Simulation summary

tetragonal Hf4Ru5Sc in P4/mmm by r2SCAN => atomic volume 16.8 Å³ per atom
Sr2IrZn2 in C2/m by r2SCAN => atomic volume 25.5 Å³ per atom
hexagonal AuBiSr in P63mc by r2SCAN+rVV10 => atomic volume 29.1 Å³ per atom [measured: AuBiSr (P63/mmc): volume 28.80 Å³/atom (diffraction)]
tetragonal Al6CaCu in P4/mmm by r2SCAN => atomic volume 18.7 Å³ per atom